{"formula": "trigonal Nb2S3Se", "sg": "P-3m1, trigonal", "xc": "GFN1-xTB (tight binding)", "theoretical E_gap [eV]": 0.0}
{"formula": "tetragonal TiPbCaSrO6", "sg": "I-4, tetragonal", "case": "biaxially strained by -2.25% in the (001) plane, cell otherwise fixed", "xc": "DFT (PBEsol)", "remark": "doubtful", "hole eff. mass (directional harmonic avg.) [m₀]": 3.646}
{"formula": "monoclinic NiPt2CoSi4", "sg": "Pm, monoclinic", "case": "(001) biaxial strain, ε = +3%", "xc": "DFT (PBE)", "average volume per atom [Å³ per atom]": 14}
{"formula": "monoclinic Ni2Pd3VSiGe2", "sg": "Pm, monoclinic", "case": "(001) biaxial strain, ε = -1.2%", "xc": "DFT (PBEsol)", "average volume per atom [Å³ per atom]": 13}
{"formula": "tetragonal MgB2H8", "sg": "P42nm, tetragonal", "case": "(100) biaxial strain, ε = +1%", "xc": "DFT (r2SCAN)", "c [Å]": 5.638, "theoretical density [g/cm3]": 0.956, "⟨d_NN⟩ [Å]": 1.289, "distance from boron to the closest atom in its first coordination shell [Å]": 1.206, "first-shell B bond distance (max.) [Å]": 1.222, "ε_zz (z normal to the (100) plane) [%]": -1.083, "experiment": "unstrained MgB2H8 (δ, P42nm): a = 5.436, c = 6.147 Å, density = 0.987 g/cm³"}
{"formula": "monoclinic SnGe2Te3", "sg": "Cm, monoclinic", "xc": "PET-OMAD-S (machine-learned potential)", "average volume per atom [Å³ per atom]": 28}
{"formula": "cubic Ir2Sb", "sg": "Fm-3m, cubic", "xc": "MACE-MPA-0 (machine-learned potential)", "remark": "without LO-TO splitting", "highest-frequency Γ mode without LO–TO splitting [cm⁻¹]": 202}
{"formula": "monoclinic GeSi5N8", "sg": "Pm, monoclinic", "case": "(001) biaxial strain, ε = -1.5%", "xc": "HSE06@PBE", "theoretical direct band gap [eV]": 5.681}
{"formula": "PbFBr", "sg": "P4/nmm", "xc": "PET-MAD-S 1.6 (machine-learned potential)", "average volume per atom [Å³ per atom]": 23, "experiment": "volume = 22.10 Å³/atom (diffraction)"}
{"formula": "ScGaBiAlO6", "sg": "R3", "xc": "DFT (PBE)", "formation energy [eV per atom]": -2.3}
{"formula": "trigonal SiC", "sg": "P3m1, trigonal", "case": "under 1 GPa pressure", "xc": "GFN1-xTB (tight binding)", "remark": "doubtful: it relaxed to a cell whose proportions differ from the given one's by over 8%", "density of states N(E) averaged over approximately E_F ± 0.2 eV [states/eV per atom]": 0.203}
{"formula": "tetragonal SnNbBa2O6", "sg": "P4/mmm, tetragonal", "xc": "MACE-MPA-0 (machine-learned potential)", "bulk modulus B_0 [GPa]": 62}
{"formula": "monoclinic GaScSi2O7", "sg": "C2, monoclinic", "xc": "B3LYP", "theoretical direct band gap [eV]": 6.368}
{"formula": "trigonal Ta2ZrC3", "sg": "P-3m1, trigonal", "case": "under uniaxial strain of +2.4% in the [0001] direction", "xc": "PET-OMAD-S (machine-learned potential)", "frequency of the lowest Γ-point optical mode (negative values denote imaginary frequencies) [cm⁻¹]": 101.0}
{"formula": "rhombohedral NbInS4", "sg": "R-3m, rhombohedral", "case": "under 5 GPa pressure", "xc": "DFT (PBEsol)", "relative volume change [%]": -5.340}
{"formula": "cubic Ni6PtMn", "sg": "Fm-3m, cubic", "xc": "DFT (PBE)", "remark": "doubtful", "spin polarization near the Fermi level [%]": -52.46}
{"formula": "rhombohedral AlAuAsI", "sg": "R3m, rhombohedral", "case": "(0001) biaxial strain, ε = +0.8%", "xc": "DFT (PBE)", "total energy per atom referenced to zero strain [meV/atom]": 0.896, "average of the two in-plane principal stresses (tension taken as positive) [GPa]": 0.637}
{"formula": "cubic In4ZnMgO8", "sg": "F-43m, cubic", "case": "under 6 GPa pressure", "xc": "HSE06@PBE", "theoretical direct band gap [eV]": 3.202}
{"formula": "rhombohedral MoWTaN3", "sg": "R3, rhombohedral", "xc": "SevenNet-0 (machine-learned potential)", "elastic tensor component C44 [GPa]": 63.28, "Voigt-Reuss-Hill Poisson ratio ν_VRH": 0.366, "longitudinal acoustic velocity (polycrystalline average) [km s⁻¹]": 5.824, "polycrystalline shear wave velocity [km s⁻¹]": 2.681, "Debye temperature from elastic wave velocities [K]": 408.4}
{"formula": "cubic perovskite CaNbO3", "sg": "Pm-3m", "xc": "DFT (PBE)", "density of states N(E) averaged over approximately E_F ± 0.2 eV [states/eV per atom]": 0.248, "G_VRH [GPa]": 63.67, "Hill-averaged Young's modulus [GPa]": 170.7, "elastic tensor component C11 [GPa]": 354.4, "elastic tensor component C12 [GPa]": 90.52, "elastic tensor component C44 [GPa]": 37.22}
{"formula": "trigonal HfAl2SrO6", "sg": "P-3m1, trigonal", "xc": "DFT (LDA)", "theoretical E_gap [eV]": 2.6}
{"formula": "GeS2", "sg": "P42/nmc", "case": "-3% biaxial strain in the (001) plane", "xc": "GW (G0W0@PBE)", "theoretical E_gap [eV]": 2.4, "experiment": "unstrained GeS2 (phase not stated): band gap = 3.4 eV"}
{"formula": "zinc-blende InP", "sg": "F-43m, cubic", "xc": "DFT (PBE)", "remark": "without LO-TO splitting", "highest-frequency Γ mode without LO–TO splitting [cm⁻¹]": 286, "experiment": "highest zone-centre phonon = 304 cm⁻¹ (at room temperature, by Raman scattering, on a single crystal)"}
{"formula": "GaAlO3", "sg": "Pm-3m", "case": "on the lattice of ScAlO3", "xc": "revTPSS", "theoretical E_gap [eV]": 0.0, "experiment": "GaAlO3 (alloy, R-3c): band gap = 6.45 eV (film, XPS energy-loss onset)"}